Computed values

Formula & Space group & System & Method & Remark & Result & expt. \\
\hline
Mn2OSe & R-3m & at 5 GPa & DFT-PBEsol & - & volume 13 Å³ per atom & - \\
monoclinic barium bismuthate & C2/m & [010] axis strained uniaxially by -1% & DFT-r2SCAN & - & lattice constant a 10.66 Å; lattice constant b 6.089 Å; lattice constant c 6.231 Å; density 7.939 g/cm³; mean distance to the nearest neighbour 2.257 Å; shortest distance from Bi to its first shell of neighbours 2.121 Å & BaBiO3 (monoclinic distorted perovskite, C2/m): a = 6.182, b = 6.136, c = 8.663 Å (ceramic, 300 K, X-ray powder diffraction, on the paper's own axes); unstrained BaBiO3 (orthorhombic): density 7.88 g/cm³ \\
TaZr₅C₄Si₂ & P3̄m1 & - & DFT (LDA) & - & energy of formation -0.9 eV per atom & - \\
In₃GaP₄ & P3m1 & [11̄00] axis strained uniaxially by +2% & DFT (LDA) & - & calculated band gap 0.2 eV & In0.75Ga0.25P (P63mc): band gap 1.6 eV (nanostructure, 10 K, photoluminescence assigned to band-to-band emission) \\
CuIrAl & Pmmm & - & DFT-PBEsol & - & density of states within about 0.2 eV of the Fermi level 0.362 states/eV per atom; mean Fermi velocity 7.911 10⁵ m/s; shear modulus (Hill average) 61.70 GPa; Young's modulus (Hill average) 163.9 GPa; Poisson's ratio (Hill average) 0.328; longitudinal speed of sound in a polycrystal 4.975 km/s & - \\
Cr₃P & I4̄2m & -3% biaxial strain parallel to (110) & DFT-PBE & doubtful & energy relative to the unstrained cell 33.05 meV/atom & - \\
CdHg3Zn2O6 & P3m1 & at 12 GPa & DFT-r2SCAN & - & change in volume -10.07 % & - \\
MoReTe₄ & - & free-standing 2D crystal & RPBE & - & density of states within about 0.2 eV of the Fermi level 0.367 states/eV per atom & - \\